trigonal ordered LaPdPtGa₁.₅Al₁.₅ in P3̄m1, no. 164
functional: PW91
remark: doubtful: it includes the strain energy of another functional's geometry
heat of formation: -0.86 eV/atom

dhcp copper (101̄0), d_slab = 4.5 Å
functional: MACE-MPA-0 (machine-learned potential)
γ_surf: 1.31 J/m²
measured: Cu (Fm-3m): mean surface energy 1.67 J/m²

rocksalt magnesium selenide (110) in Fm3̄m, no. 225, d_slab = 11.7 Å
functional: DFT-PBE
ionization energy: 5.02 eV

cubic ordered CuI₀.₇₅Cl₀.₂₅ in P4̄3m, no. 215
functional: SCAN
remark: doubtful: it includes the strain energy of another functional's geometry
heat of formation: -0.31 eV/atom

tetragonal Al₃GeHf₈ in P422, no. 89
functional: DFT-PBEsol
remark: doubtful
mixing energy relative to Hf₂Ge and Hf₂Al in the I4/mcm structure: -9.167 meV per atom

B2 RhSc
functional: DFT-r2SCAN
V/N: 16.5 Å^3/atom
measured: volume 16.45 Å³/atom (diffraction)

rhombohedral AlBSb₂ in R3m, no. 160, B-site Ge, substituted fraction x = 1/7
functional: WC
density of states within about 0.4 eV of the Fermi energy: 0.127 states/eV per atom

cubic LaB₁₂ (lanthanum dodecaboride) in Fm3̄m, no. 225
functional: PBE+rVV10L
calculated energy gap: 0.00 eV